| Formula | Symmetry | Functional | Remark | E_f [eV per atom] | lab value |
|---|---|---|---|---|---|
| tetragonal Fe2B | I4/mcm | AM05 | - | -0.38 | formation enthalpy = -71.2 kJ/mol (tetragonal) |
| C14 TaMn2 | - | optB88-vdW | - | -0.25 | formation enthalpy = -43.51 kJ/mol (C14 Laves, MgZn2-type, high-temperature direct synthesis calorimetry) |
| lanthanum telluride La3Te4 | I-43d, No. 220 | revTPSS | - | -1.71 | - |
| millerite (nickel(II) sulfide) | - | optB88-vdW | - | -0.43 | formation enthalpy = -0.425 eV/atom (millerite, 298.15 K) |
| TlGaTe2 | I4/mcm | r2SCAN | - | -0.46 | - |
| BaPd(IO3)4 | P1, No. 1 | r2SCAN+rVV10, corrected for spin-orbit coupling | - | -0.77 | - |
| chromium germanide Cr5Ge3 | I4/mcm, No. 140 | revPBE | - | 0.03 | - |
| LuN | Fm-3m | r2SCAN+rVV10 | - | -2.16 | formation enthalpy = -339 kJ/mol, or -1.76 eV/atom (rock salt) |
| antimony trifluoride | Ama2, No. 40 | HSEsol | - | -2.38 | formation enthalpy = -915.5 kJ/mol (orthorhombic, 298 K) |
| cesium carbonate | P21/c, No. 14 | vdW-DF-cx | it relaxed far from the starting structure | -1.85 | formation enthalpy = -1139.7 kJ/mol, or -1.9687 eV/atom (298 K) |
| pyrochlore Y2Ti2O7 | Fd-3m | r2SCAN | - | -3.66 | formation enthalpy = -3874 kJ/mol (298 K) |
| niobium triselenide | P21/m, No. 11 | LDA | - | -0.73 | - |
| potassium triborate | P21/c, No. 14 | r2SCAN0 | - | -2.63 | K2B6O10 (phase not stated): formation enthalpy = -1107.4 kcal/mol, or -2.6679 eV/atom (polycrystal, 298 K, solution calorimetry) |
| cesium yttrium zinc selenide CsYZnSe3 | Cmcm, No. 63 | BLYP | - | -1.50 | - |
| OsSe2 | Pa-3 | optB86b-vdW | - | -0.19 | formation enthalpy = -120.1 kJ/mol (298.15 K) |
| Y-Pb compound Y5Pb3 | P63/mcm, No. 193 | PET-OMat (a learned potential that was trained on PBE), at its own relaxed structure and not DFT's | - | -0.60 | formation enthalpy = -519 kJ/mol, or -0.672 eV per atom (give or take 0.037, by direct synthesis calorimetry) |